First-principles data

SnWO5 (Pm) by DFT (PBEsol) (remark: doubtful) -> electron band mass 0.44 mₑ
MgLaTl (P$\bar{6}$2m, #189), ε_[11$\bar{2}$0] = +1.6%, uniaxial by r2SCAN meta-GGA -> calculated band gap 0.00 eV
K2BiNbO6 (Fm-3m) by DFT (PBEsol) -> calculated band gap 0.24 eV
cubic perovskite RbGeBr$_3$ by PBE+D3(BJ) (remark: without LO-TO splitting) -> highest-frequency Γ mode without LO–TO splitting 81 cm^-1
BaAg2In (R-3m) by DFT (PBE) -> calculated band gap 0.00 eV
B1 LiCl by MS2 -> calculated band gap 7.34 eV; vs lab value: band gap = 9.5 eV (NaCl structure, approximate value)
Ta2As3P (Cm), +2% uniaxial strain along [001] by DFT (PBE) -> frequency of the lowest Γ-point optical mode (negative values denote imaginary frequencies) 122.1 cm^-1
Sn3Ge2SiN8 (Pm) by HSE06@PBE -> calculated minimum direct band gap 2.029 eV
tetragonal LiCoO2 (P4/mmm) by HSE06 hybrid DFT -> magnetic moment per atom 1.00 Bohr magnetons per atom
BiNbSe$_4$ (P$\bar{6}$m2, #187), ε$_{biax}$ = -3.6% in the (0001) plane, all other strains zero by PBE+D3(BJ) -> mean nearest-neighbour distance 2.739 angstrom, minimum first-shell coordination distance d$_{min}$ of Se 2.594 angstrom, maximum first-shell Se–neighbour separation r$_{max}$ 2.885 angstrom
NbMoC$_2$ (P4/mmm, #123) by PET-MAD-S 1.6 (machine-learned potential) -> V/N 10.9 Å3/atom
ZnGeN$_2$ (R3m, #160) by PET-OMAD-S (machine-learned potential) -> elastic constant C$_{44}$ 68.29 GPa
ordered Ba$_{0.5}$Sr$_{0.5}$O (R$\bar{3}$m, #166), +1.5% shear, axes [0001] and [11$\bar{2}$0] by rigid-ion Morse (force field) (remark: without LO-TO splitting) -> highest-frequency Γ mode without LO–TO splitting 438 cm^-1
Mn$_2$CoCuSb$_2$ (R3m, #160) by PET-OMat-S (machine-learned potential) -> formation enthalpy -0.04 eV atom⁻¹
orthorhombic BaI2 (Pnma), +4.5% biaxial strain in the (001) plane by DFT (PBE) -> strain energy E$_s$ 13.63 meV atom⁻¹, mean in-plane stress (negative in compression) 1.022 GPa
SnSiTe$_2$F$_2$ (Pmn2$_1$, #31) by rev-vdW-DF2 -> volumetric mass density 4.551 g cm⁻³, mean nearest-neighbour distance 2.218 angstrom, cell length a 4.267 angstrom, lattice parameter b 10.44 angstrom, cell parameter along the c axis 7.207 angstrom, mean distance between the Te site and its first-shell neighbors 2.690 angstrom
Pt$_3$Se$_4$S$_2$ (R3, #146) by PBE+D3(BJ) -> cell length a 6.421 angstrom, cell parameter along the c axis 14.34 angstrom, volumetric mass density 9.394 g cm⁻³, mean nearest-neighbour distance 2.464 angstrom, minimum first-shell coordination distance d$_{min}$ of Pt 2.427 angstrom, maximum first-shell Pt–neighbour separation r$_{max}$ 2.526 angstrom
1:2 ordered perovskite Ba$_3$MgNb$_2$O$_9$ by DFT (PBEsol) (remark: doubtful) -> harmonic mean of the directional hole effective masses 1.203 mₑ
HfTa$_3$C$_4$ (C2/m, #12), biaxial ε$_∥$ = +1%, (100) plane by r2SCAN meta-GGA -> calculated band gap 0.00 eV
FeCoC$_2$ (Pmc2$_1$, #26) by SevenNet-0 (machine-learned potential) (remark: doubtful: it relaxed to a cell whose proportions differ from the given one's by over 8%) -> V/N 7.3 Å3/atom
WTiO$_4$ (Cmmm, #65), ε_[001] = +2.4%, uniaxial by SCAN -> density of states N(E) averaged over approximately E$_F$ ± 0.2 eV 0.665 states/eV per atom
Na$_5$CoSO$_2$ (P4/mmm, #123), biaxial ε$_∥$ = -1%, (001) plane by DFT (PBE) -> magnetic moment per atom 0.22 Bohr magnetons per atom
TaNbO$_5$ (Pm, #6), 4.5 GPa by HSE06@PBE -> calculated band gap 3.80 eV
α-Si$_3$N$_4$, 1.5 GPa by HSEsol -> calculated minimum direct band gap 6.033 eV; vs lab value: Si3N4 (P31c) at ambient pressure: optical gap = 5.6 eV (powder, diffuse reflectance edge)
TaW (Cmmm) by PBE+SOC -> V/N 17.0 Å3/atom
Bi$_2$S$_3$, isolated sheet by HSE06@PBE -> calculated band gap 2.18 eV
hcp Sc (P63/mmc), at 3 GPa by PW91 -> density of states N(E) averaged over approximately E$_F$ ± 0.2 eV 1.827 states/eV per atom, mean Fermi speed 2.588 10⁵ m/s
Fe2P-type Ni$_2$P, ε_[0001] = -1.2%, uniaxial by r2SCAN meta-GGA -> density of states N(E) averaged over approximately E$_F$ ± 0.2 eV 0.558 states/eV per atom, uniaxial tensile stress (negative in compression) -1.579 GPa
CuAlO2 (I-42d), +2.4% biaxial strain in the (001) plane, other dimensions held by DFT (PBEsol) -> mean in-plane stress (negative in compression) 6.641 GPa
BaSrFeBiO$_6$ (F$\bar{4}$3m, #216) by DFT (PBEsol) -> largest local magnetic moment (spin contribution) 2.469 μ_B
Na$_3$CuI$_4$ (R$\bar{3}$m, #166), 1 GPa by DFT (PBE) -> V/N 30.1 Å3/atom
ordered ZnS$_{0.6}$Se$_{0.4}$ (I$\bar{4}$m2, #119) by DFT (PBEsol) -> V/N 20.5 Å3/atom